With MACE-MPA-0 (machine-learned potential), we obtain for CuGaS2 (R-3m) a stiffness matrix element C44 of 7.79 GPa and a Hill-averaged Poisson ratio of 0.371.
With DFT (LDA), we obtain for CsLaSeTe (R3m) an electron band mass of 0.58 m0.
Calculations on CdBa2B2O6 (C2/m) (+3% uniaxial strain parallel to [010]) with DFT (r2SCAN) yield a lattice constant a of 9.599 Å, a b of 5.536 Å, a unit-cell parameter c of 6.481 Å, a density ρ of 5.540 g/cm3, an average nearest-neighbor distance ⟨d_NN⟩ of 1.714 Å and a shortest Ba–X distance (X in the first shell) of 2.738 Å. In the lab, CdBa2B2O6 (C2/m) shows a = 9.63 Å (on the paper's own axes).
With hybrid DFT (HSE06), we obtain for GaZnSr (Imm2) an E_f of -0.38 eV atom⁻¹.